Simulation summary

PBEsol predicts that the tantalum carbide Ta<sub>2</sub>C (space group R-3m, no. 166) has a volume of 13.7 Å³/atom. Experiment gives Ta2C (P-3m1) a volume of 13.77 Å³/atom (293 K, diffraction).
MACE-MPA-0+D3(BJ) (machine-learned potential) predicts that KAlGeO<sub>4</sub> (space group P31c, no. 159) has a formation energy of -2.47 eV/atom.
LDA predicts that the (100) facet of zirconium titanium silicide ZrTiSi<sub>2</sub> (space group Pmn2<sub>1</sub>, no. 31) (9.2 Å thick) has a computed band gap of 0.00 eV.
PBEsol predicts that Hf (space group Fm-3m, no. 225) has a density of states within about 0.2 eV of the Fermi level of 1.438 states/eV per atom and a mean Fermi velocity of 4.702 10⁵ m/s.